Crystal, Symmetry, System, Functional, Theoretical lowest direct band-gap energy E_dir [eV], experiment
CsZnInBr2Cl4, C2, -, r²SCAN+D4+SOC, 3.839, -
CaN2Cl2, C2/m, -, GW (G₀W₀@PBEsol), 9.619, -
LaAlBr6, Fm-3m, -, DD-RSH-CAM, 4.994, -
delafossite AgAlO2, R-3m, -1.6% biaxial strain in the (0001) plane, r²SCAN0, 5.218, -
K2AgIrH6, P-3m1, -, HSE06, 3.839, -
Mg6SSe2Te3, Pm, -, r2SCAN, 2.584, -
CdGa4P4Se, R3m, -, HISS+SOC, 2.443, -
ScAs3Se4Te2, Cm, on the lattice of ScSb3Se4Te2, HSEsol+SOC, 0.764, -
Ga2Si2O7, C2/m, -, TASK, 5.893, -
CaIn2S4, Cccm, -, HSE06, 3.266, "CaIn2S4 (Fd-3m): optical gap 2.03 eV (powder, direct, hydrothermal microspheres, UV-Vis DRS Tauc plot)"
Na2LiS3, Cm, -, evGW@r²SCAN, 4.673, -
Sc2In2GaN5, R-3m, -, DD-PBE0+SOC, 2.558, -
CsKSbH, P3m1, -, B1WC, 2.147, -
BPS4, I222, -, r²SCAN0, 4.258, "BPS4 (alloy, Ibam): band gap 3.3 eV (UV-vis-NIR spectroscopy)"
K2SCl6, Fm-3m, -, r2SCAN, 2.454, -
CsLiMgO2, C2/m, -, DD-RSH-CAM, 6.891, -
ordered GaP0.8As0.2, Imm2, -, HSE06, 2.281, "GaP0.8As0.2 (alloy, F-43m): smallest direct gap 2.44 eV (polycrystal, 1e+17 carriers per cm³, 300 K, electroreflectance)"
Hg2Mg4SeTe5, P3m1, -0.8% uniaxial strain along [11-20], GW (G₀W₀@r²SCAN), 0.771, -
Hf4TiS6Se4, P3m1, -, rVV10, 0.288, -
PdPbS4, C2/m, -, HSE06+D3(BJ), 1.109, -
ZrSe2Br2, C2/m, "-3.6% biaxial strain in the (001) plane, other dimensions held", r²SCAN+rVV10, 1.495, -
KGaH4, F-43m, -, HISS, 6.636, -
ScGaN2, P3m1, -3% uniaxial strain along [1-100], DD-r²SCANH, 3.657, -
wolframite-type GaTaO4, P2/c, -1.2% biaxial strain in the (001) plane, evGW@r²SCAN, 6.196, -